Compound; Space group; Case; Functional; Result; measured
Na2MgCd3Al2Te8; P-4; gap: G0W0, wavelength: 248, period: 100, width: 30, height: 150; Meep, on r²SCAN with the gap of G₀W₀@r²SCAN; "wire-grid polarizer extinction ratio at 248 nm 39.3 dB; transmittance of the wire-grid polariser at a wavelength of 248 nm 41 %"; -
Mn3Ni2Zn; C2/m; -; r2SCAN; ΔH_f -0.17 eV/atom; -
SmHgW2O8(01-1) surface; P-1; -; r2SCAN; specific surface energy 0.56 J/m^2; -
PaSi3; Pm-3m; -; PBEsol; ΔH_f -0.51 eV/atom; -
La2O2Te; I4/mmm; -; an optimally tuned hybrid (PBE-based); "tuned percentage of short-range HF exchange 31.9 %; spread of the Wannier function used for tuning 3.45 Å²"; -
hexagonal GeO2; -; -; HSE06; calculated smallest direct band-gap energy E_g,dir 5.53 eV; band gap = 6.6 eV (hexagonal, quartz type)
ReRu2Al3Ge2; P-4n2; -; r2SCAN; ΔH_f -0.28 eV/atom; -
Ca3LaIr; P4/mmm; -; r2SCAN; volume per atom 36.0 Å³ per atom; -
Dy4Mg2ZrSiO12; P-1; -; r2SCAN; ΔH_f -3.54 eV/atom; -
Sr2Fe2O5; Pbam; -; r2SCAN; volume per atom 12.8 Å³ per atom; Sr2Fe2O5 (Ima2): volume = 13.57 Å³/atom (diffraction)
Ba3LaAlTiO8; Pc; -; HSE06; "calculated smallest direct band-gap energy E_g,dir 5.62 eV; calculated E_g^SOC 5.51 eV"; -
Mn3ScO6; Ia-3; -; r²SCAN, with HSE06's ε∞; wavenumber of the highest vibrational mode at the Brillouin zone center with TO–LO splitting 737 cm-1; -
SiSe; Cmc21; -; r²SCAN+D4; "density 3.61 g/cc; E_compound − E_competing phases 48 meV/atom"; -
Al4Sb3Te; I-42m; -; r2SCAN; calculated energy gap 0.00 eV; -
ScAl4; Cmmm; -; r²SCAN, from the optical spectrum; intraband plasma energy ħω_p 4.91 eV; -
NbTeI; R3m; (01-12) surface; r²SCAN+rVV10; specific surface energy 0.37 J/m^2; -
CdZnAs2; Pca21; -; r2SCAN; "density 6.26 g/cc; E_compound − E_competing phases 49 meV/atom; crystal binding energy relative to isolated atoms 2.23 eV/atom"; -
Cs2Ba2SbP; Cmm2; -; r²SCAN+rVV10; ΔH_f -0.91 eV/atom; -
KInP; C2/m; -; G₀W₀@r²SCAN (with r²SCAN's spin-orbit coupling added); "calculated minimum direct band gap (G0W0+SOC) 1.66 eV; calculated energy difference between the lowest direct and fundamental quasiparticle gaps (G₀W₀ including spin–orbit coupling) 0.31 eV"; -
Zr3GaN(110) surface; Pm-3m; -; r2SCAN; vacuum work function 2.97 eV; -
Tb2ReC2; Pnma; -; r2SCAN; ρ(300 K) 54.7 micro-ohm cm; -
Co2AlSi2; P3m1; -; r2SCAN; volume per atom 12.0 Å³ per atom; -
MgAu3; Pm-3m; wavelength: 633, thickness: 10; r2SCAN; "CIELAB b* 9; metric chroma (C*) 11; fraction of incident solar radiation absorbed by a flat surface 21 %; visible light transmission (VLT) at 10 nm film thickness 42 %; spectral width of the hyperbolic region 0.00 eV; polarization contrast in reflectance at 633 nm 0 points"; -
GaV4N3; P63/mmc; -; LDA; K_0 283 GPa; -
BaCeP2; R-3m; -; r2SCAN; volume per atom 29.1 Å³ per atom; -
Zn2GeS2; Imm2; -; r2SCAN; volume per atom 20.3 Å³ per atom; -
Sr8Zr2Ta19Fe19Co2Sb21S8; Imm2; gap: HSE06; r²SCAN with the gap of HSE06, with independent particles; "layer thickness d (OD = 3, λ = 193 nm) 43 nm; real part of the film's complex refractive index at 193 nm 2.03; optical constant k of the film at 193 nm 2.43"; -
TlBO2; R-3; -; HSE06; calculated energy gap 4.28 eV; -
Fe5Co2Sn; R-3m; -; r2SCAN; "largest atomic magnetic moment 3.01 μ_B; volume magnetization μ_0M 1.92 T; magnitude of the spin polarisation P at the Fermi energy 28 %; energy by which FM order is favored over the best competing order 48 meV per magnetic atom"; -
Rh3Bi2; R-3m; (10-11) surface; r2SCAN; vacuum work function 4.10 eV; -
Y3CS; C2/m; spin-orbit: if heavy; r²SCAN with the coupling to phonons; electronic heat capacity coefficient calculated with r2SCAN, after any correction for spin-orbit interaction 5.34 mJ/(mol K²); -
Ba7Zr6TiO21; R-3; -; r2SCAN; K_0 164 GPa; -